First-principles data

BaCu2Al (R-3m) by PBEsol -> a-axis lattice constant 4.280 Å, length of lattice vector c 16.82 Å, density ρ 5.443 g/cm³, mean NN distance 2.645 Å
Ag1 In3 Ni8 (R3m, #160) by r²SCAN -> a-axis lattice constant 4.836 Å, length of lattice vector c 23.69 Å, density ρ 9.571 g/cm³, mean NN distance 2.533 Å, shortest Ni–neighbor distance in the first coordination shell 2.403 Å, first-shell Ni bond distance (max.) 2.433 Å
Al1 Hg2 Li1 Se4 (I4̄, #82) by HSE06 -> density ρ 6.005 g/cm³, mean NN distance 2.486 Å, a-axis lattice constant 5.901 Å, length of lattice vector c 11.93 Å, average Hg-site bond length (4 nearest neighbors) 2.675 Å
C₁₄H₂₄Pb₂ (C2/m, #12) by HSE06+BSE -> binding energy of the lowest zero-momentum exciton 2.115 eV, lowest optically allowed excitonic transition energy 4.546 eV, real part of the complex refractive index at 589 nm with excitonic effects 1.795
Ag1 Bi2 F8 (C2/m, #12) by PBEsol -> electronic DOS in a window of about ±0.4 eV centered on the Fermi energy 0.341 states/eV per atom, G_VRH 27.45 GPa, Hill-averaged Young's modulus 74.08 GPa, polycrystalline Poisson's ratio ν (Hill average) 0.349, aggregate compressional wave velocity VP 3.880 km/s, transverse wave speed cT in a polycrystalline solid 1.867 km/s
zinc metavanadate (C2, #5), [100] axis strained uniaxially by -2% by PBEsol -> volume per atom 12.7 Å³/atom [lab value: unstrained ZnV2O6 (C2): volume 11.07 Å³/atom (diffraction)]
Fe1 Ga5 Os4 (P4/mmm, #123), (110) in-plane biaxial strain of +1.6% by PBEsol -> electronic DOS in a window of about ±0.2 eV centered on the Fermi energy 0.879 states/eV per atom, spin polarisation of the electronic states near the Fermi level -17.61 %, largest local magnetic moment (spin contribution) 1.265 Bohr magnetons, half-trace of the in-plane stress tensor (compression negative) 6.176 GPa
Al3Ga4N4P3 (Imm2) by r2SCAN+rVV10 -> E_f -0.61 eV per atom
Au2 Ca1 Sn7 (I4/mmm, #139), [001] axis strained uniaxially by +1.5% by PBEsol -> electronic DOS in a window of about ±0.2 eV centered on the Fermi energy 0.480 states/eV per atom, stress along the uniaxial loading direction (positive for tension) 0.244 GPa
CrPt4Ni3 (I4/mmm), -2.4% uniaxial strain along [001] by PBEsol -> electronic DOS in a window of about ±0.2 eV centered on the Fermi energy 1.462 states/eV per atom, spin polarisation of the electronic states near the Fermi level 2.00 %, largest local magnetic moment (spin contribution) 2.094 Bohr magnetons, magnetocrystalline anisotropy K per atom (K > 0 for an easy axis) -0.296 meV/atom, magnetocrystalline anisotropy energy density (positive for an easy axis) -3.681 MJ/m³, mL (most magnetic element) 0.073 Bohr magnetons
Mo2 Ni1 (I4/mcm, #140), (001) in-plane biaxial strain of +1.6% by r²SCAN -> volume per atom 14.2 Å³/atom
molybdenum mononitride (P6₃/mmc, #194) by RPA@r2SCAN -> E_f -0.40 eV per atom [lab value: MoN (phase not stated): formation enthalpy -70 kJ/mol]
O1 Sb4 Sc5 (Immm, #71) by mBEEF (remark: doubtful: it includes the strain energy of another functional's geometry) -> E_f -1.21 eV per atom
Al2 B6 Zn1 (P6/mmm, #191) by HSE06 (remark: without LO-TO splitting) -> top zone-centre optical mode 981 cm-1
ordered Hf₀.₂₅Ti₀.₇₅O₂ (Cm, #8), (001) in-plane biaxial strain of +2% by PET-OMat-S (machine-learned potential) -> ΔE vs. the undeformed cell 7.401 meV/atom, half-trace of the in-plane stress tensor (compression negative) 4.692 GPa
Ga5 In2 P4 Sb3 (R3m, #160) by MACE-MPA-0 (machine-learned potential) -> G_VRH 21.22 GPa, Hill-averaged Young's modulus 55.99 GPa, single-crystal elastic constant C11 80.31 GPa, single-crystal elastic constant C12 32.28 GPa, single-crystal elastic constant C13 36.13 GPa, single-crystal elastic constant C33 98.00 GPa